Simulation summary

formula; symmetry; case; theory; remark; result; measured
CoAlSn; I4mm; -; DFT (LDA); -; "mean density of states in a window of roughly ±0.2 eV centred on EF 0.467 states/eV per atom; mean Fermi velocity ⟨vF⟩ 5.044 10⁵ m/s"; -
GaScCl6; #5; -; GW (G₀W₀@HSE06); -; "energy at which optical absorption first reaches 10 per micrometre 6.718 eV; power reflection coefficient at 589 nm 7.704 %; 589 nm refractive index 1.768; 589 nm extinction coefficient 0.000; 193 nm refractive index 2.178; 193 nm extinction coefficient 0.001"; -
TaTiW2; P42/mmc; -; hybrid DFT (HSE06); -; mean density of states in a window of roughly ±0.4 eV centred on EF 0.952 states/eV per atom; -
Si3ZrO8; #111; -; evGW@r²SCAN; -; computed band-gap energy 6.59 eV; -
La2Mg5Si3; P4mm; -; r²SCAN+D4; -; mean density of states in a window of roughly ±0.2 eV centred on EF 0.355 states/eV per atom; -
PrRbS2; #166; -; DFT (r2SCAN); -; highest spin magnetic moment among all atomic sites 1.863 μ_B; -
Se; #20; +1% uniaxial strain along [100], other dimensions held; HSE06+D3(BJ); -; computed minimum direct band gap 2.086 eV; unstrained Se (P3221): smallest direct gap 1.95 eV (at an unstated temperature)
Co3Mn; #194; +1% biaxial strain in the (0001) plane; r²SCAN-L; -; magnetic moment 0.71 μB/atom; unstrained Co0.75Mn0.25 (alloy, Fm-3m): saturation moment per atom 0.5 μB (magnetisation)
Cu2Bi; P63/mmc; on the lattice of Cu2In; DFT (r2SCAN); -; mean density of states in a window of roughly ±0.2 eV centred on EF 0.319 states/eV per atom; -
Y4In3GaO12; P-1; -; MACE-MPA-0 (machine-learned potential); without LO-TO splitting; highest-frequency Γ mode without LO–TO splitting 609 cm⁻¹; -
RbLiGeF6; P312; +3% biaxial strain in the (11-20) plane, other dimensions held; DFT (r2SCAN); -; computed minimum direct band gap 7.073 eV; -
SnGe3SSe3; #107; -; TM; doubtful: it includes the strain energy of another functional's geometry; formation enthalpy -0.23 eV per atom; -
C10H10Fe; P21/c; at 2 GPa; HSE06+D3(BJ); -; minimum optical phonon frequency ω_min at the Γ point (imaginary modes negative) 57.79 cm⁻¹; -
InMg; #12; -; PET-OMat-S (machine-learned potential); -; average volume per atom 23.7 A^3/atom; InMg (P4/mmm): volume 23.03 Å³/atom (diffraction)
Ir2PdTa3; #123; -; hybrid DFT (HSE06); -; average volume per atom 15.8 A^3/atom; -
Al3CuRh4; #166; +1% uniaxial strain along [1-100], other dimensions held; DFT-PBEsol; -; "mean density of states in a window of roughly ±0.2 eV centred on EF 0.372 states/eV per atom; strain energy 1.385 meV/atom; uniaxial stress σ (positive in tension) 3.505 GPa"; -
Zn4PbTe5; #119; -; PET-OMat-S (machine-learned potential); -; average volume per atom 32.8 A^3/atom; -
Na5CuN2; I4/mmm; -; DFT (r2SCAN); -; "lattice parameter a 6.710 Å; lattice parameter c 8.165 Å; mass density 1.866 g/cm³; average nearest-neighbor distance 2.162 Å; shortest Na nearest-neighbour distance 2.238 Å; maximum first-shell bond length around sodium 2.380 Å"; -
Lu2NO; #166; on the lattice of Sc2NO; DFT (r2SCAN); -; "mean density of states in a window of roughly ±0.2 eV centred on EF 0.192 states/eV per atom; mean Fermi velocity ⟨vF⟩ 9.706 10⁵ m/s"; -
Zn2Hg2CdS5; #20; -; PET-OMAD-S (machine-learned potential); -; formation enthalpy -0.52 eV per atom; -
MoLi2NaF6; #148; -; BLYP; doubtful: it includes the strain energy of another functional's geometry; formation enthalpy -2.76 eV per atom; -
CO2; #136; at 2 GPa; r²SCAN+D3(BJ); without LO-TO splitting; highest-frequency Γ mode without LO–TO splitting 2375 cm⁻¹; CO2 (alpha-CO2 (cubic), Pa-3): highest zone-centre phonon 2344 cm⁻¹ (film, 65 K, infrared transmission spectroscopy)
YScTi4Co2; Pm; -; DFT (LDA); -; computed band-gap energy 0.00 eV; -
Au6PdTi; #12; +2% uniaxial strain along [100]; DFT (r2SCAN); -; "maximum first-shell bond length around titanium 2.922 Å; average Poisson strain -0.843 %"; -